Calculated properties

## PtNiCo<sub>2</sub> (#139)
EAM (force field) results
volume: 11.7 Å³ per atom

## AlGa<sub>5</sub>N<sub>6</sub> (#146), -0.5% uniaxial strain along [0001]
GGA-PBEsol results
volume: 11.2 Å³ per atom

## MoTiSe<sub>2</sub>O<sub>2</sub> (#187)
PBE+D3(BJ) results
volume: 15.0 Å³ per atom

## CsY2CAs (P4mm)
PET-OMat-S (machine-learned potential) results
volume: 34.9 Å³ per atom

## Al<sub>3</sub>GaN<sub>4</sub> (#215), -3% biaxial strain in the (001) plane
GGA-PBE results
volume: 10.7 Å³ per atom

## SiZr<sub>2</sub>GeO<sub>8</sub> (#25)
GGA-PBEsol results
volume: 10.4 Å³ per atom

## rock-salt AgCl (#225)
PET-MAD-S 1.6 (machine-learned potential) results
volume: 21.5 Å³ per atom
expt.: volume = 21.33 Å³/atom (diffraction)

## FeLiPO<sub>4</sub> (#82)
GGA-PBE results
volume: 12.4 Å³ per atom
expt.: FeLiPO4 (Pnma): volume = 10.40 Å³/atom (293 K, diffraction)

## MnSrO<sub>3</sub> (#20), +1.5% biaxial strain in the (001) plane
SevenNet-l3i5+D3(BJ) (machine-learned potential) results
remark: not the ground state
volume: 12.3 Å³ per atom
expt.: unstrained MnSrO3 (P63/mmc): volume = 11.64 Å³/atom (diffraction)

## TiMoN2 (P-6m2), at 4 GPa
r²SCAN results
volume: 9.6 Å³ per atom

## LaB2C2 (P4/mbm)
PET-OMat-S (machine-learned potential) results
volume: 11.6 Å³ per atom
expt.: volume = 11.55 Å³/atom (diffraction)

## BiScO<sub>2</sub>Se (#107)
revPBE results
volume: 17.7 Å³ per atom

## shandite Pb<sub>2</sub>Ni<sub>3</sub>S<sub>2</sub>, +1.5% biaxial strain in the (0001) plane
SevenNet-l3i5 (machine-learned potential) results
volume: 18.5 Å³ per atom
expt.: unstrained Pb2Ni3S2 (R-3m): volume = 17.51 Å³/atom (diffraction)

## ZnSiN<sub>2</sub> (#156)
GGA-PBE results
volume: 10.8 Å³ per atom

## B1 MgO, +2% uniaxial strain along [111]
rigid-ion Morse (force field) results
volume: 9.6 Å³ per atom
expt.: unstrained MgO (Fm-3m): volume = 9.33 Å³/atom (diffraction)

## L12 GaFe<sub>3</sub>
GGA-PBEsol results
volume: 11.7 Å³ per atom
expt.: volume = 12.45 Å³/atom (diffraction)